Calculated properties

manganese nickel oxide (MnNi2O3) (space group #71); PBE+U; a-axis length 3.039 Å; unit-cell edge length b 4.308 Å; cell parameter along the c axis 9.142 Å
magnesium lutetium oxide (MgLu2O4) (space group #139); DFT-PBEsol; a-axis length 3.731 Å; cell parameter along the c axis 11.49 Å; ρ 9.102 g/cm³; mean nearest-neighbour distance 1.996 Å
zirconium tantalum silicide (ZrTa3Si4) (space group #25); DFT-PBEsol; a-axis length 3.379 Å; unit-cell edge length b 7.913 Å; cell parameter along the c axis 4.831 Å; ρ 9.596 g/cm³; mean nearest-neighbour distance 2.645 Å
cubic CsSnBr3 (space group Pm-3m); DFT-PBEsol; a-axis length 5.782 Å; ρ 4.220 g/cm³; mean nearest-neighbour distance 3.131 Å; shortest Cs–X distance (X in the first shell) 4.089 Å; maximum first-shell bond length around cesium 4.089 Å; vs measured: a = 5.785 Å (cubic perovskite, powder XRD)
ordered Ta0.75Nb0.25C (space group #12), uniaxial [010] strain of -0.8%; DFT-r2SCAN; a-axis length 10.51 Å; unit-cell edge length b 3.135 Å; cell parameter along the c axis 5.489 Å; ρ 12.76 g/cm³; mean nearest-neighbour distance 2.226 Å; shortest Ta–X distance (X in the first shell) 2.220 Å
In6PAs5 (space group #156); DFT-r2SCAN; a-axis length 4.296 Å; cell parameter along the c axis 21.04 Å; ρ 5.407 g/cm³; mean nearest-neighbour distance 2.621 Å; shortest P–X distance (X in the first shell) 2.563 Å; maximum first-shell bond length around phosphorus 2.603 Å
intermetallic AuAg7 (space group #25); DFT-PBEsol; a-axis length 2.846 Å; unit-cell edge length b 4.712 Å; cell parameter along the c axis 9.956 Å; ρ 11.84 g/cm³; mean nearest-neighbour distance 2.846 Å
intermetallic IrIn2 (space group #70), +1.6% (010) biaxial strain; DFT-PBE; a-axis length 5.495 Å; unit-cell edge length b 9.814 Å; cell parameter along the c axis 18.58 Å; ρ 11.19 g/cm³; mean nearest-neighbour distance 2.790 Å; shortest Ir–X distance (X in the first shell) 2.747 Å
ordered Zr0.5Ti0.5SnS4 (space group #10); PBE+D3(BJ); a-axis length 6.328 Å; unit-cell edge length b 3.585 Å; cell parameter along the c axis 11.30 Å; ρ 4.102 g/cm³; mean nearest-neighbour distance 2.512 Å; lattice parameter β (conventional cell) 91.60 degrees
NaYbSe2 (space group R-3m), -3% uniaxial strain along [1-100]; DFT-PBE; a-axis length 3.995 Å; cell parameter along the c axis 21.16 Å; ρ 5.922 g/cm³; mean nearest-neighbour distance 2.854 Å; shortest Yb–X distance (X in the first shell) 2.805 Å; maximum first-shell bond length around ytterbium 2.835 Å; vs measured: unstrained NaYbSe2 (R-3m): a = 4.057 Å (single crystal, 298 K, single-crystal X-ray diffraction)
ordered Cd0.5Hg0.5S (space group #156); DFT-PBEsol; a-axis length 4.150 Å; cell parameter along the c axis 6.750 Å; ρ 6.220 g/cm³; mean nearest-neighbour distance 2.534 Å; shortest S–X distance (X in the first shell) 2.528 Å; maximum first-shell bond length around sulfur 2.552 Å
Ti2TaNbW4 (space group P2/m), +0.75% uniaxial strain along [100]; DFT-PBEsol; a-axis length 2.791 Å; unit-cell edge length b 8.945 Å; cell parameter along the c axis 5.242 Å; ρ 14.23 g/cm³; mean nearest-neighbour distance 2.727 Å; shortest Ti–X distance (X in the first shell) 2.738 Å
Ag2SiTeO6 (space group #146), +1.2% (0001) biaxial strain; DFT (LDA); a-axis length 5.027 Å; cell parameter along the c axis 16.38 Å; ρ 6.494 g/cm³; mean nearest-neighbour distance 1.922 Å; shortest Si–X distance (X in the first shell) 1.793 Å; maximum first-shell bond length around silicon 1.821 Å
ordered In0.625Ga0.375Te (space group #5); DFT-PBEsol; a-axis length 11.57 Å; unit-cell edge length b 6.961 Å; cell parameter along the c axis 11.66 Å; ρ 6.380 g/cm³; mean nearest-neighbour distance 2.808 Å; lattice parameter β (conventional cell) 90.28 degrees
TaSF2 (space group P4/mmm), -1% biaxial strain in the (001) plane; DFT-PBEsol; a-axis length 4.010 Å; cell parameter along the c axis 4.671 Å; ρ 5.550 g/cm³; mean nearest-neighbour distance 2.088 Å; shortest S–X distance (X in the first shell) 2.336 Å; maximum first-shell bond length around sulfur 2.336 Å
potassium iron sulfide (KFe2S6) (space group #227), at 4 gigapascals; DFT-PBE (remark: not the ground state); a-axis length 11.11 Å; ρ 3.326 g/cm³; mean nearest-neighbour distance 2.329 Å; shortest Fe–X distance (X in the first shell) 2.233 Å; maximum first-shell bond length around iron 2.233 Å; change in cell volume -8.240 %